At the a Pourbaix diagram (r²SCAN, with tabulated energies of ions and oxides) level, theta-Ni2Si [P63/mmc] (pH: 7) shows a driving force to decompose in water at pH 7 and 1.23 V of 4.16 eV per atom, a share of its atoms other than O and H that dissolve or leave as gas at pH 7 and 1.23 V of 100 % and a volume of the solids with oxygen that it turns into at pH 7 and 1.23 V, over its own of 0.0.